Simulation summary

compound	space group	system	method	remark	result	experiment
CoCuGaSb	Pmc2_1, No. 26	+1% biaxial strain in the (001) plane	PBEsol	-	unit cell dimension a 3.674 Å; b 5.922 Å; c-axis lattice parameter 5.612 Å; D_calc 8.539 g/cm3; average distance from each atom to its closest neighbor 2.436 Å; minimum distance from Ga to its nearest neighbors 2.358 Å	-
HfZr3S8	Cmmm, No. 65	-	PBEsol	-	average volume per atom 19.4 A^3/atom	-
Ba2TiSnO6	Fm-3m, No. 225	at 8 GPa	PBEsol	-	unit cell dimension a 7.986 Å; D_calc 7.005 g/cm3; average distance from each atom to its closest neighbor 2.134 Å; minimum distance from Ti to its nearest neighbors 1.949 Å; distance from Ti to its farthest first-shell neighbor 1.949 Å; dilatation ΔV/V -4.261 %	-
fluorite-type Al2Pt	-	-	vdW-DF-cx	-	electronic density of states near the Fermi level (within about 0.2 eV) 0.396 states/eV per atom; average electron speed at the Fermi level 9.877 10⁵ m/s	-
Ti3AlC2	P63/mmc	-2% biaxial strain in the (0001) plane	PBEsol	-	E_strained − E_unstrained 13.66 meV per atom; mean biaxial stress (tension positive) -8.988 GPa	-
brookite TiO2	Pbca, No. 61	-	PBE	-	average volume per atom 10.9 A^3/atom	volume 10.72 Å³/atom (diffraction)
WRuO4	Pmmm, No. 47	-	PBEsol	doubtful: it includes the strain energy of another functional's geometry	formation enthalpy -1.54 eV atom⁻¹	-
Mg3ZnS3Se	Pmm2	-1% biaxial strain in the (001) plane	GLLB-SC	-	average electron effective mass 0.27 m₀	-
Sr3HfMn2O9	P4mm, No. 99	-2.25% biaxial strain in the (001) plane	r2SCAN	-	average volume per atom 11.9 A^3/atom	-
WSSe	-	sheet	r2SCAN	-	average distance from each atom to its closest neighbor 2.454 Å; thickness excluding van der Waals radii 3.220 Å; unit cell dimension a 3.246 Å; mean W-site bond distance (CN = 6) 2.472 Å	-
Li2CuBi	Fm-3m, No. 225	at 16 GPa	PET-MAD-S 1.6 (machine-learned potential)	without LO-TO splitting	highest phonon wavenumber at q = 0 (without LO–TO splitting) 451 cm^-1	-
Al3GaAs4	P3m1	-	MACE-MPA-0 (machine-learned potential)	-	bulk elastic modulus 80 GPa	-